Computed values

Zn6TeS2Se3 [C2], (100) surface, 6.0-Å-thick slab; PBEsol; electron affinity: 3.76 eV
indium gallium zinc oxide [R3m], substitutional tin impurity at the gallium site, 1 out of 4; PBEsol; substitution energy: 1.90 eV
CsFe2As2 [I4/mmm], (101) surface, 7.2 Å film; PBE; work function: 3.52 eV [measured: CsFe2As2 (122-type iron arsenide, I4/mmm): work function 1.3 eV ((001) face, photoemission spectroscopy)]
Sc2InAl2N5 [R-3m], substitutional zinc impurity at the aluminum site, 1 out of 8; PBE; net spin moment of the cell: 0.936 μB; largest spin moment on one atom: 0.123 μB
CoPdSi2 [P21], (100) surface, 4.6 Å film; PBEsol; work function: 4.79 eV
Pd3Li [Pm-3m], (111) surface, 9.0-Å-thick slab; r2SCAN; work function: 4.65 eV
Ge9Si26P [R3m]; r2SCAN; lattice constant a: 11.62 Å; lattice constant c: 19.04 Å
dhcp palladium [P6_3/mmc], (10-10) surface, 9.5-Å-thick slab; PBEsol (remark: doubtful); density of states within about 0.2 eV of the Fermi level: 2.135 states/eV per atom
Cu5Ag3 [I4/mmm]; PBEsol; formation energy: 0.11 eV per atom
B19 MoIr, (001) surface, 9.7-Å-thick slab; PBEsol; work function: 5.26 eV
WSiGe [Pmmn], substitutional aluminum impurity at the germanium site, 1 out of 8; PBE; substitution energy: -0.68 eV
Si5C [I-4m2], neutral carbon monovacancy, 30-site supercell; PBEsol; mean outward shift of the defect site's first shell of neighbours: 0.080 Å; largest shift of a host atom: 0.334 Å
TiCo2Mn [Fm-3m], (110) surface, 8.0-Å-thick slab; MACE-MPA-0 (machine-learned potential); surface energy: 1.97 J/m²
ScIn3Ga2Al2O12 [R3]; PW91; mean electron effective mass: 0.26 electron masses
orthorhombic dicobalt silicide; PBEsol; density of states within about 0.4 eV of the Fermi level: 0.966 states/eV per atom; spin polarisation near the Fermi level: -5.13 %; largest spin moment on one atom: 0.297 μB
ordered Ta0.25Nb0.75O2 [Cmmm], (010) surface, 10.5-Å-thick slab; LDA; density of states within about 0.2 eV of the Fermi level: 0.444 states/eV per atom
Hf2VNbN4 [Pmm2]; PBEsol; density of states within about 0.4 eV of the Fermi level: 0.408 states/eV per atom
In2AlN3 [Imm2], neutral interstitial hydrogen, 30-site supercell; r2SCAN; computed widest gap near the Fermi level: 0.896 eV; computed gap between filled and empty levels: 0.000 eV
HfZrS2Te2 [Pm]; optB88-vdW; density of states within about 0.2 eV of the Fermi level: 0.153 states/eV per atom
In3Te4 [R-3m], neutral tellurium monovacancy (6-fold site), 28-site supercell; PBE+D3(BJ); density of states within about 0.4 eV of the Fermi level: 0.303 states/eV per atom
CsCl-type caesium bromide, (110) surface, 9.0-Å-thick slab; PBEsol; surface energy: 0.15 J/m²
SnGeSi4 [P3m1]; SCAN; mean electron effective mass: 0.31 electron masses
Ag2PdO2 [Immm], (010) surface, 9.1 Å film; r2SCAN; work function: 4.95 eV
ordered TiSi0.5Ge0.5 [C2/m], (100) surface, 8.7-Å-thick slab; LDA; work function: 4.00 eV